Simulation summary

Within PBE, GaAl2N3 (space group I4/mmm) (-2.25% (100) biaxial strain) (remark: doubtful) is found to have a harmonic mean of the directional hole effective masses of 0.569 m_e. Within GFN1-xTB (tight binding), beta-Sn (+0.8% (001) biaxial strain) is found to have a mean atomic volume of 23 Å³/atom. As measured, unstrained Sn (I41/amd) has a volume of 27.05 Å³/atom (diffraction). tetragonal Cu3AsS4 was studied in PET-MAD-S 1.6 (machine-learned potential), where its lowest Γ-point phonon frequency excluding acoustic modes (imaginary reported as negative) equals 78.66 1/cm. Within PBEsol, wurtzite CdS is found to have a Voigt–Reuss–Hill shear modulus of 17.31 GPa, a VRH Young's modulus of 47.50 GPa, a second-order elastic constant C11 of 86.07 GPa, a second-order elastic constant C12 of 52.78 GPa and a second-order elastic constant C13 of 45.42 GPa. Experiment gives CdS (P63mc) a shear modulus of 15 GPa, a Young's modulus of 42 GPa (hexagonal, 293 K, polycrystal average from single-crystal data), a C11 of 84.32 GPa (quoted from Bolef et al.), a C12 of 53.2 GPa and a C13 of 45.67 GPa (wurtzite, single crystal, 300 K, adiabatic). Within RPBE, IrPtAl2 (space group P4/mmm) is found to have a density of electronic states g(E) within roughly 0.2 eV on either side of the Fermi level of 0.242 states/eV per atom and a mean carrier speed at the Fermi energy of 8.581 10⁵ m/s. Within PBEsol, ordered In0.75Ga0.25N (space group P-4m2) (remark: without LO-TO splitting) is found to have a highest-frequency Γ mode without LO–TO splitting of 603 1/cm. Within PBEsol, Ti2ScN (space group P6_3/mmc) is found to have a ΔE_f of -1.0 eV atom⁻¹. LaAlGe (space group I4_1md) (+3.6% (001) biaxial strain) was studied in PET-OMAD-S (machine-learned potential), where its mean atomic volume equals 24 Å³/atom. When unstrained LaAlGe (I41md) is measured, the volume is 23.23 Å³/atom (diffraction). A15 V3Ir (space group Pm-3n) was studied in BLYP, where its mean atomic volume equals 14 Å³/atom. Measurements on it find a volume of 13.70 Å³/atom (diffraction). Sr3Al2Si2 (space group Immm) was studied in r²SCAN, where its ρ equals 3.164 g cm⁻³, its mean NN distance equals 2.880 Å, its a equals 4.204 Å, its b equals 4.857 Å, its c equals 19.17 Å and its mean first-shell distance at the Sr site equals 3.414 Å. Experiment gives Sr3Al2Si2 (Immm) a = 4.07, b = 4.825, c = 18.991 Å (diffraction, on the paper's own axes). Within GW (G0W0@PBEsol), zinc-blende BeSe (space group F-43m) is found to have a computed minimum vertical band gap of 5.782 eV. Experiment gives it a smallest direct gap of 5.5 eV (zincblende, direct gap at zone centre). Within SevenNet-l3i5 (machine-learned potential), α-Pt2Si ([100], [001] shear strain component = +3.38%) (remark: doubtful: this method may have relaxed the cell to another structure than the given one) is found to have a strain energy per atom of 1.645 meV/atom and a shearing stress of 0.999 GPa.